Simulation summary

YSc2AlN4 (Pmmm) by SevenNet-0 (machine-learned potential) => formation energy -1.62 eV per atom
MnNiIrPt (Pmmm) by PBEsol+SOC => density of states within about 0.2 eV of the Fermi level 1.113 states/eV per atom, largest spin moment on one atom 3.102 μB, largest orbital moment on one atom, in size 0.125 μB
Fr2MoAgBr6 (Fm-3m) by PBEsol => bulk modulus 30 GPa
3R-tungsten disulfide, +1.2% biaxial strain in the (0001) plane by r2SCAN+D3(BJ) => volume 18.3 Å³ per atom [experimental value: unstrained WS2 (R3m): volume = 17.74 Å³/atom (diffraction)]
HfTiCu (I4mm) by PBEsol => bulk modulus 133 GPa
Ti2PtNiAl2 (P-6m2) by OFR2 => volume 14.4 Å³ per atom
Mg3BN3 (P63/mmc) by PBEsol => theoretical smallest direct gap 1.289 eV
tetragonal hafnium oxide, at 7.5 GPa by vdW-DF3-opt1 => volume 10.6 Å³ per atom [experimental value: HfO2 (P21/c) at ambient pressure: volume = 11.53 Å³/atom (diffraction)]
InSbO4 (Cmcm) by HSE06 => lowest optical phonon at the zone centre (negative if imaginary) 98.11 cm⁻¹
TaIrSn (F-43m) by r²SCAN => theoretical smallest direct gap 1.873 eV [experimental value: smallest direct gap = 2.4 eV (powder, diffuse reflectance)]
KBiW2O8 (I-4), on the lattice of AgBiW2O8 by DD-r2SCANH+SOC => theoretical band gap 4.42 eV
Ba6MoWO12 (R-3) by PBEsol+U => theoretical band gap 2.79 eV
AlB2-type niobium diboride by PBEsol => volume 9.1 Å³ per atom
Ga2Al2N3Sb (Amm2) by MVS => theoretical band gap 0.00 eV
YO2 (Immm) by r²SCAN (remark: without LO-TO splitting) => highest zone-center phonon frequency 886 cm⁻¹
Ca2Au3Si (R-3m) by SG4 => formation energy -0.60 eV per atom
Zn3PdCu4 (Im-3m) by PBEsol => formation energy -0.14 eV per atom
Cs2TiBr5I (I4mm), +1% biaxial strain in the (110) plane by PBEsol (remark: doubtful) => static dielectric constant 9.0
lead metaniobate (C2/m), -3% biaxial strain in the (001) plane by HSE06 => volume 14.4 Å³ per atom [experimental value: unstrained PbNb2O6 (R3m): volume = 13.62 Å³/atom (diffraction)]
BaMgCu2 (R-3m) by PBEsol => formation energy -0.03 eV per atom
Cd3Mn3Se4Te2 (P3m1), on the lattice of Mg3Mn3Se4Te2 by HSE06 => net magnetic moment 1.25 μB per atom
CN (Pnnm), -1.5% biaxial strain in the (010) plane by PBEsol => lowest optical phonon at the zone centre (negative if imaginary) 317.0 cm⁻¹
ZnPdCu2 (P4/mmm) by r2SCAN+SOC (remark: doubtful: the cell and its end members may not have kept one structure) => energy of mixing from PdCu and ZnCu in the Pm-3m structure -156.8 meV/atom
LiTiRuBi (F-43m) by optPBE-vdW => formation energy -0.26 eV per atom